DFT results

r2SCAN+rVV10 gives MgAlNOF6 (Ima2, No. 46) a cell volume per atom of 12 A^3/atom. r2SCAN+rVV10 gives Na2PdTe2 (Immm, No. 71) (non-spin-polarized) a cell volume per atom of 27 A^3/atom. r²SCAN predicts that Cs2NaSbF6 (Fm-3m, No. 225) has a cell volume per atom of 19 A^3/atom. HSE gives YInS2 (R-3m) a cell volume per atom of 26 A^3/atom. HSE gives lanthanum orthoantimonate (P21/c, No. 14) a cell volume per atom of 14 A^3/atom. r2SCANh gives CdGa18P18S (R3, No. 146) (non-spin-polarized) a cell volume per atom of 20 A^3/atom. r²SCAN gives CdHfN2 (R-3m, No. 166) a cell volume per atom of 13 A^3/atom. r²SCAN predicts that indium monobismuthide (Fm-3m, No. 225) has a cell volume per atom of 31 A^3/atom. In experiments on InBi (P4/nmm), the volume is 29.88 Å³/atom (diffraction).